First-principles data

A15 Ta3Au (space group Pm-3n) by DFT-PBE => volume per atom 18.0 Å3/atom; vs measured: volume = 17.78 Å³/atom (diffraction)
CuSm2S4 (space group I4/mmm) by DFT-PBEsol => volume per atom 20.1 Å3/atom
TiLa2PbO6 (space group R32), under 6 GPa by DFT-PBE => volume per atom 16.4 Å3/atom
tantalum arsenide (TaAs) (space group I41md), +3% biaxial strain parallel to (110) by DFT-PBEsol => volume per atom 17.9 Å3/atom
NiFe5 (space group Cmmm), [100] axis strained uniaxially by -1% by EAM (force field) => volume per atom 11.5 Å3/atom
Cr3Ga (space group Pm-3n) by MACE-MPA-0 (machine-learned potential) => volume per atom 12.3 Å3/atom; vs measured: volume = 12.58 Å³/atom (diffraction)
ScInO3 (space group P63/mmc) by DFT (LDA) => volume per atom 12.5 Å3/atom
ordered AlAs0.5Sb0.5 (space group P3m1) by PET-OMat-S+D3(BJ) (machine-learned potential) => volume per atom 25.9 Å3/atom
Ga4CdMn (space group I4/mcm) by DFT-PBE => volume per atom 18.5 Å3/atom
RuH3 (space group R-3c) by PET-OMat-S (machine-learned potential) => volume per atom 6.4 Å3/atom
ordered Si0.5Ge0.5 (space group Pmma) by Tersoff (force field) => volume per atom 21.3 Å3/atom
In3Mg (space group P4/mmm), optimized from a Cmmm geometry by PBE+D3(BJ) => volume per atom 24.2 Å3/atom
SnZnTi6 (space group P-6m2), -0.5% biaxial strain parallel to (11-20) by PET-OMAD-S (machine-learned potential) => volume per atom 16.5 Å3/atom
SnCdO2 (space group Imma) by PBE+D3(BJ) => volume per atom 17.0 Å3/atom
PZT 50/50 (Pb2ZrTiO6) (space group P4/mmm) by SevenNet-l3i5 (machine-learned potential) => volume per atom 13.8 Å3/atom
AlGa6InN8 (space group P-42m), -2.4% biaxial strain parallel to (001) by GFN1-xTB (tight binding) => volume per atom 13.0 Å3/atom
ZnCdMgTe3 (space group P3m1) by SevenNet-l3i5 (machine-learned potential) => volume per atom 33.5 Å3/atom
TiW2NbSi4 (space group Pmm2) by DFT-r2SCAN => volume per atom 14.9 Å3/atom
magnesium germanium nitride (MgGeN2) (space group P3m1) by DFT-PBEsol => volume per atom 12.0 Å3/atom
In3Cu5O4 (space group Pm), at 4 GPa by DFT-PBE => volume per atom 15.2 Å3/atom
SnMgAs2 (space group R3m) by MACE-MPA-0 (machine-learned potential) => volume per atom 28.7 Å3/atom
selenium (Se) (space group C2/m) by PET-OMat-S (machine-learned potential) => volume per atom 23.9 Å3/atom; vs measured: Se (P21/c): volume = 30.13 Å³/atom (diffraction)
Ti3Zr2HfN6 (space group P3m1), +0.5% biaxial strain parallel to (11-20) by DFT-PBE => volume per atom 10.9 Å3/atom
10H-zinc sulfide by MACE-MPA-0 (machine-learned potential) => volume per atom 20.2 Å3/atom; vs measured: volume = 19.76 Å³/atom (10-layer polytype, diffraction)